{"formula": "gold (Au)", "sg": "Fm-3m", "xc": "GGA-PBE", "D(E) averaged from about 0.2 eV below to about 0.2 eV above E_F [states/eV per atom]": 0.293, "average v_F [10⁵ m/s]": 13.22, "Hill-averaged shear modulus G_H [GPa]": 18.21, "polycrystalline Young's modulus (Hill) [GPa]": 52.37, "second-order elastic constant C11 [GPa]": 154.2, "second-order elastic constant C12 [GPa]": 132.9, "experimental value": "shear modulus = 28.2 GPa (polycrystal), Young's modulus = 80 GPa (fcc, 293 K), C11 = 186 GPa (fcc, single crystal, 298 K), C12 = 157 GPa (fcc, single crystal, 298 K)"}
{"formula": "Sn2CSi5", "sg": "Cmm2", "case": "-3% uniaxial strain along [100]", "xc": "PET-OMAD-S (machine-learned potential)", "strain energy [meV/atom]": 6.525, "uniaxial stress σ (positive in tension) [GPa]": -3.147}
{"formula": "baddeleyite (zirconium oxide)", "case": "+0.8% biaxial strain parallel to (100)", "xc": "PET-MAD-S 1.6 (machine-learned potential)", "cell volume per atom [A^3/atom]": 11.9, "experimental value": "unstrained ZrO2 (P21/c): volume = 11.70 Å³/atom (diffraction)"}
{"formula": "PbTiO2S", "sg": "Amm2", "xc": "GGA-PBE", "hole conductivity effective mass (directional harmonic mean) [m_e]": 0.262}
{"formula": "Cu2CoMnO4", "sg": "I-4m2", "case": "+1% biaxial strain parallel to (001)", "xc": "LDA+U", "remark": "doubtful", "D(E) averaged from about 0.2 eV below to about 0.2 eV above E_F [states/eV per atom]": 0.535, "spin polarisation in the vicinity of the Fermi level [%]": -37.12}
{"formula": "Sc3CoC4", "sg": "Immm", "case": "under uniaxial strain of -2% in the [100] direction", "xc": "SCAN", "D(E) averaged from about 0.2 eV below to about 0.2 eV above E_F [states/eV per atom]": 0.350}
{"formula": "HfWTi2O8", "sg": "Cmmm", "case": "-2% uniaxial strain along [100]", "xc": "HSEsol", "net magnetic moment μ [μB/atom]": 0.17}
{"formula": "moncheite (platinum ditelluride)", "case": "-0.5% biaxial strain parallel to (10-10)", "xc": "MACE-MPA-0 (machine-learned potential)", "remark": "without LO-TO splitting", "top zone-centre optical mode [cm⁻¹]": 161}